First-principles data

Experiment gives PbTiO3 (P4mm) a volume of 12.68 Å³/atom (298 K, diffraction). We ran PBEsol on cubic PbTiO3 (space group Pm-3m) and found that its V/N is 12.0 Å3/atom. When Hf$_{2}$S$_{3}$O (space group P2$_{1}$) (-1.2% isotropic strain within the (001) plane) is calculated with PET-MAD-S 1.6 (machine-learned potential), the V/N is 18.5 Å3/atom. In the lab, Mo3Ga (Pm-3n) shows a volume of 15.11 Å³/atom (300 K, diffraction). When A15 Mo$_{3}$Ga is calculated with MACE-MPA-0 (machine-learned potential), the V/N is 15.4 Å3/atom. We ran r2SCAN on In$_{3}$GaTe$_{4}$ (space group I422) (-1.5% isotropic strain within the (110) plane) and found that its V/N is 31.5 Å3/atom. When Hg$_{6}$SSe$_{3}$Te$_{2}$ (space group P3m1) is calculated with r2SCAN, the V/N is 31.0 Å3/atom. We ran EAM (force field) on CoCu$_{3}$Al$_{3}$ (space group R3m) (+2.4% isotropic strain within the (0001) plane) (remark: doubtful: it relaxed to a cell whose proportions differ from the given one's by over 8%) and found that its V/N is 14.2 Å3/atom. We ran SevenNet-0 (machine-learned potential) on CaCdZnSb2 (space group P3m1) (+1% biaxial strain in the (0001) plane) and found that its V/N is 28.1 Å3/atom. When CrMoO$_{6}$ (space group P4/mmm) (at 7.5 GPa) is calculated with SevenNet-l3i5 (machine-learned potential), the V/N is 13.0 Å3/atom.